{"compound": "AlCu2GaTe4", "space_group": "I-4", "method": "DFT-HSE06", "calculated band gap [eV]": 1.58, "observed": "AlCu2GaTe4 (alloy, I-42d): band gap 1.42 eV (nanostructure)"}
{"compound": "AgK2Se4V", "space_group": "Fddd", "method": "DFT-HSE06", "calculated band gap [eV]": 1.92}
{"compound": "La2NNaS2", "space_group": "P-3m1", "method": "DFT-HSE06", "calculated band gap [eV]": 2.13}
{"compound": "K4Mo2O6S2·3H2O", "space_group": "C2/c", "method": "GW (G₀W₀@r2SCAN)", "calculated band gap [eV]": 6.05}
{"compound": "Ca3Cu2LaSi6Sr2Zn4", "space_group": "C2/m", "method": "DFT-r2SCAN", "calculated band gap [eV]": 0.00}
{"compound": "BBiHf3O16Si3", "space_group": "P-4m2", "method": "DFT-HSE06", "calculated band gap [eV]": 2.08}
{"compound": "AgBCuGaS4", "space_group": "P222_1", "method": "r2SCAN+rVV10", "calculated band gap [eV]": 1.99}
{"compound": "HfLu2S6Sn", "space_group": "R3", "method": "DFT-HSE06", "calculated band gap [eV]": 2.09}
{"compound": "CaGeNaSe2Te", "space_group": "C2/m", "method": "DFT-HSE06", "calculated band gap [eV]": 2.76}
{"compound": "BaLuAuSe3", "space_group": "Cmcm", "method": "DFT-HSE06", "calculated band gap [eV]": 2.00}
{"compound": "InGaO3", "space_group": "Pnma", "method": "DFT-HSE06", "calculated band gap [eV]": 3.45, "observed": "InGaO3 (β-Ga2O3 type, C2/m): band gap 3.3 eV (approximate)"}
{"compound": "Be2MgTe4Zn", "space_group": "I-4", "method": "DFT-HSE06", "calculated band gap [eV]": 2.89}
{"compound": "F4LiNa3", "space_group": "Pm-3m", "method": "HSEsol", "calculated band gap [eV]": 8.94}
{"compound": "Mg2AsN3", "space_group": "Cmc21", "method": "r2SCANh", "calculated band gap [eV]": 4.09}
{"compound": "CaPtSc6I12", "space_group": "R-3", "method": "DFT-HSE06", "calculated band gap [eV]": 1.43}
{"compound": "BeN4Si2Zn", "space_group": "I-4", "method": "DD-r2SCANH with spin-orbit coupling", "calculated band gap [eV]": 5.64}